Rb3K2AgBi2 (No. 166) / revPBE0 / elastic constant C44: 3.04 GPa / highest zone-centre vibration of the computed cell: 150.1 cm⁻¹ / Poisson's ratio (Hill average): 0.293 / longitudinal speed of sound in a polycrystal: 2.212 km/s / transverse speed of sound in a polycrystal: 1.197 km/s / elastic Debye temperature: 112.8 K
MgSc2Hf (No. 123) / GGA-PBEsol / lowest optical phonon at the zone centre (negative if imaginary): 131.3 cm⁻¹
Pb3SrNb2O9 (No. 164), same cell size and shape as Ba3SrNb2O9 / SevenNet-0+D3(BJ) (machine-learned potential) / lowest optical phonon at the zone centre (negative if imaginary): -165.0 cm⁻¹
Hg4CdSe2Te3 (No. 44), (010) plane strained biaxially by +1% / r2SCAN meta-GGA / lowest optical phonon at the zone centre (negative if imaginary): 13.64 cm⁻¹
LuFeO3 (No. 167) / DFT-LDA / density of states within about 0.4 eV of the Fermi level: 0.683 states/eV per atom / spin polarisation near the Fermi level: -58.14 % / largest spin moment on one atom: 2.672 μB [measured: LuFeO3 (P63cm): ordered moment 2.84 μB (for Fe, 6 K, neutron diffraction)]
VWCN (No. 31) / HSEsol / theoretical band gap: 0.0 eV
In2GaBP3Sb (Amm2) / PET-OMat-S (machine-learned potential) / bulk modulus: 66 GPa
YTaAs (I4/mmm), +1.5% biaxial strain in the (001) plane / GGA-PBEsol / density of states within about 0.2 eV of the Fermi level: 0.629 states/eV per atom / energy relative to the unstrained cell: 7.383 meV/atom / mean in-plane stress, positive in tension: 3.858 GPa
SrCr2C2 (No. 139), (001) plane strained biaxially by +0.5% / r2SCAN meta-GGA / lattice constant a: 3.695 Å / lattice constant c: 10.73 Å / density: 4.889 g/cm³ / mean distance to the nearest neighbour: 2.249 Å / shortest distance from Sr to its first shell of neighbours: 3.237 Å / longest distance from Sr to its first shell of neighbours: 3.695 Å
HfZnAl2 (Cmmm) / r2SCAN meta-GGA / volume: 16 Å³ per atom
Ba2SiF8 (C2/m) / HSE06 hybrid DFT / theoretical band gap: 8.5 eV
ordered AlTe0.25S0.75 (No. 8) / TASK (remark: doubtful) / hole mass (harmonic mean over directions): 0.481 m_e
AgAl3 (Pmmm) / PET-OMat-S (machine-learned potential) / volume: 17 Å³ per atom
Ta2W5 (R-3m) / r2SCAN meta-GGA / resistivity at 300 K: 5 μΩ cm
YCuIn (P-62m) / r2SCAN meta-GGA / theoretical band gap: 0.0 eV
Sc6NiPd2Zn3 (Cmmm) / GGA-PBEsol / bulk modulus: 100 GPa
ScAlTa2O8 (No. 65) / HSE06 hybrid DFT / theoretical smallest direct gap: 3.939 eV
ordered Ta0.5Nb0.5Pd (No. 123) / vdW-DF-cx (remark: doubtful: it includes the strain energy of another functional's geometry) / energy of mixing from NbPd and TaPd in the P4/mmm structure: -3.652 meV/atom
Sr2H4SeS3 (No. 8) / HSE06+D3(BJ) (remark: doubtful) / mean electron mass: 0.57 electron masses
Sr4As (No. 221) / LAK / volume: 48 Å³ per atom
MgHgZnSe3 (No. 8) / r2SCAN+D3(BJ) / volume: 26 Å³ per atom
LiTiRhPb (No. 216) / r2SCAN meta-GGA (remark: doubtful) / mean electron mass: 4.31 electron masses
Li6S2Se (No. 139) / r2SCAN meta-GGA / lowest optical phonon at the zone centre (negative if imaginary): 122.0 cm⁻¹
SrCaAu2Zn2 (No. 164) / SevenNet-0 (machine-learned potential) / energy of formation: -0.6 eV per atom
Cs2TiSe3 (No. 63), same cell size and shape as Cs2ZrSe3 / HSE06 hybrid DFT / theoretical band gap: 2.2 eV
CaAgZnSi2 (I-4m2), +1.5% biaxial strain in the (001) plane / DFT-LDA / density of states within about 0.2 eV of the Fermi level: 0.213 states/eV per atom / energy relative to the unstrained cell: 3.771 meV/atom / mean in-plane stress, positive in tension: 2.280 GPa
InAlTe3 (No. 36) / HSE06+D3(BJ) / lowest optical phonon at the zone centre (negative if imaginary): 29.31 cm⁻¹
Co2Al2PbSi (No. 74) / HSE06 hybrid DFT / energy of formation: -0.1 eV per atom
Sn2STeSe2 (No. 8) / DFT-LDA / lowest optical phonon at the zone centre (negative if imaginary): 43.54 cm⁻¹
FePt2Pd (No. 123) / GGA-PBEsol (remark: not the ground state) / elastic constant C12: 112.7 GPa / elastic constant C13: 173.2 GPa / elastic constant C33: 320.7 GPa / elastic constant C44: 104.6 GPa / largest spin moment on one atom: 2.980 μB / Poisson's ratio (Hill average): 0.328
MgVFe4 (F-43m), on the lattice of MgTiFe4 / GGA-PBEsol (remark: doubtful) / density of states within about 0.2 eV of the Fermi level: 0.774 states/eV per atom / spin polarisation near the Fermi level: -3.39 % / largest spin moment on one atom: 1.800 μB
CaAgI5Br (No. 1) / GGA-PBEsol / elastic Debye temperature: 110.5 K